Calculated properties

We ran HSE06 hybrid DFT on a sheet of PbSe (on the lattice of SnSe) and found that its calculated E_g^dir is 1.546 eV.
When Mn3IrN in P-4m2 (ε_[100] = -2.4%, uniaxial) is calculated with GGA-PBE, the net magnetic moment μ is 0.00 μB/atom.
We ran GGA-PBEsol on Sr2HfSnO6 in I4/m (under biaxial strain of -2% in the (001) plane) and found that its volume per atom is 13.0 Å3/atom.
We ran PET-OMat-S (machine-learned potential) on BaLi2SnSe4 in I-42m and found that its volume per atom is 27.9 Å3/atom.
When ZnS (F-43m) is measured, the band gap is 3.6 eV (sphalerite). We ran GGA-PBEsol on cubic zinc sulfide and found that its calculated bandgap energy is 2.10 eV.
We ran DFT-LDA on ScMg3 in Pm-3m and found that its DOS within ~0.2 eV of E_F is 0.895 states/eV per atom and its mean Fermi velocity ⟨v_F⟩ is 4.247 10⁵ m/s.
When Zn2SSe in R3m (ε_[0001] = +0.8%, uniaxial) is calculated with revPBE, the calculated bandgap energy is 1.61 eV.
When Ba2SrTi3O9 in Amm2 (-1.5% biaxial strain in the (001) plane) is calculated with GGA-PBEsol, the CBM effective mass is 0.60 m₀.
We ran GGA-PBE on Na2Nb2O3S3 in R3 and found that its crystal density is 3.652 g/cc, its ⟨d_NN⟩ is 2.180 Å, its a-axis length is 6.075 Å, its c lattice constant is 16.04 Å and its average distance from the Nb site to its first coordination shell is 2.163 Å.
As measured, unstrained BaZrO3 (cubic perovskite, Pm-3m) has a smallest direct gap of 5.3 eV (Gamma-Gamma). When cubic barium zirconate (under biaxial strain of +1.2% in the (110) plane) is calculated with PBE0@PBE, the calculated E_g^dir is 5.804 eV.
We ran revPBE on Zr2CN in P4/mmm and found that its DOS within ~0.2 eV of E_F is 0.250 states/eV per atom and its mean Fermi velocity ⟨v_F⟩ is 8.054 10⁵ m/s.
When an atomically thin sheet of NdLaTe6 is calculated with r2SCAN+D3(BJ), the largest local spin magnetic moment μ_spin is 3.141 Bohr magnetons.
We ran GGA-PBE on CoNiTe2 in P-3m1 (under 20 GPa pressure) and found that its calculated bandgap energy is 0.00 eV.
When rock salt germanium selenide is calculated with r2SCAN meta-GGA, the polycrystalline longitudinal elastic wave velocity v_l is 4.754 km s⁻¹, the speed of sound (shear waves, polycrystal) is 2.938 km s⁻¹ and the Debye temperature from elastic wave velocities is 343.6 K.
When GeZrO4 in P-4m2 is calculated with GGA-PBE (remark: doubtful), the hole effective mass (harmonic mean over directions) is 1.616 m₀.
When Co2Ag3Cu11 in P3m1 is calculated with MACE-MPA-0 (machine-learned potential), the bulk modulus B is 122 GPa.
When TiSiTaC3 in Imm2 is calculated with PW91, the DOS within ~0.4 eV of E_F is 0.365 states/eV per atom.
When Mg3CdZn2O6 in Pm is calculated with r2SCAN meta-GGA, the CBM effective mass is 0.27 m₀.
When PdPt3S3Te in Pm is calculated with GGA-PBEsol (remark: without LO-TO splitting), the highest phonon wavenumber at q = 0 (without LO–TO splitting) is 419 1/cm.
As measured, Gd2O3 (Ia-3) has a formation enthalpy of -3.764 eV/atom (298 K). When gadolinium oxide in P-4m2 is calculated with MACE-MPA-0 (machine-learned potential), the formation energy is -3.42 eV/atom.
We ran GGA-PBEsol on MgCdTe2 in P3m1 and found that its volume per atom is 33.8 Å3/atom.
In the lab, In0.5Al0.5P (zincblende random alloy, F-43m) shows a smallest direct gap of 2.6 eV (film, low-temperature optical absorption). When CuPt-type InAlP2 (ε_[11-20] = +1.5%, uniaxial) is calculated with HSE06@PBE, the calculated E_g^dir is 2.076 eV.
We ran r2SCAN meta-GGA on K4MnCu3F12 in Cmmm and found that its net magnetic moment μ is 0.10 μB/atom.
In experiments on unstrained Ni3Fe (Pm-3m), the volume is 11.14 Å³/atom (diffraction). We ran GGA-PBEsol on Ni3Fe in R-3m (under biaxial strain of -2% in the (0001) plane) and found that its volume per atom is 10.3 Å3/atom.